First-principles data

Ag4Au3 [No. 71], ε_[010] = +2.4%, uniaxial
functional: SOGGA
DOS within ~0.2 eV of EF: 0.241 states/eV per atom
ΔE vs. the undeformed cell: 2.084 meV atom⁻¹
axial stress under uniaxial loading (tensile positive): 1.705 GPa

RbTaO3 [Cmmm]
functional: DFT (PBEsol)
volume per atom: 13.8 Å^3/atom
experiment: RbTaO3 (C2/m): volume 16.53 Å³/atom (diffraction)

LuTaGe4 [Amm2]
functional: r2SCAN+SOC
calculated bandgap: 0.00 eV

Mo3Ir [Pm-3n], +2% uniaxial strain along [111]
functional: HSE12
DOS within ~0.2 eV of EF: 0.715 states/eV per atom
ΔE vs. the undeformed cell: 4.806 meV atom⁻¹
axial stress under uniaxial loading (tensile positive): 4.705 GPa